| Formula | Space group | System | Functional | Computed smallest direct gap [eV] | lab value |
|---|---|---|---|---|---|
| 2H-WTe2 | - | - | PBE0@PBE | 2.146 | - |
| Ga3As2P (100) surface | I-4m2 | d_slab = 8.0 Å | PBEsol | 1.267 | - |
| Bi3SbTe6 | Cm | - | HSE06@PBE | 0.665 | - |
| Zn2PI | R3m | (11-20) surface, 6.0 Å film | HSE06@PBE | 2.924 | - |
| CdZn4SSe4 (100) surface | Imm2 | d_slab = 4.1 Å | PBE+D3 | 2.683 | - |
| BiSbTe (11-20) surface | P3m1 | d_slab = 6.6 Å | PBE | 0.446 | - |
| Sr2HfZrO6 (001) surface | P2_1/c | d_slab = 5.9 Å | HSE06@PBE | 4.705 | - |
| In2GaP2As (010) surface | Imm2 | d_slab = 8.2 Å | PBEsol | 0.997 | - |
| InGaN2 | R3m | (11-20) surface, 6.8 Å film | PBE | 1.008 | In0.5Ga0.5N (alloy, wurtzite, P63mc): band gap 1.75 eV (film, 295 K, optical absorption) |
| AlNbO4 (010) surface | Cmmm | d_slab = 6.6 Å | PBE | 2.883 | - |
| ScZnInO4 | R3m | - | PBE | 1.747 | - |
| rock-salt MgO (110) surface | - | d_slab = 17.9 Å | PBE0@PBE | 4.472 | bulk MgO (Fm-3m): band gap 7.83 eV |
| In2Ga2AlP5 | R3m | - | HSEsol | 1.573 | - |
| SiSn (0001) surface | P-6m2 | H-terminated 20.9 Å slab | HSE06@PBE | 0.738 | - |
| SnGeSb2Te5 (010) surface | Cm | d_slab = 12.2 Å | r2SCAN+rVV10 | 0.593 | - |
| Sn4Se5S3 | Cm | sheet, 1 layer | PBE+D3 | 0.995 | - |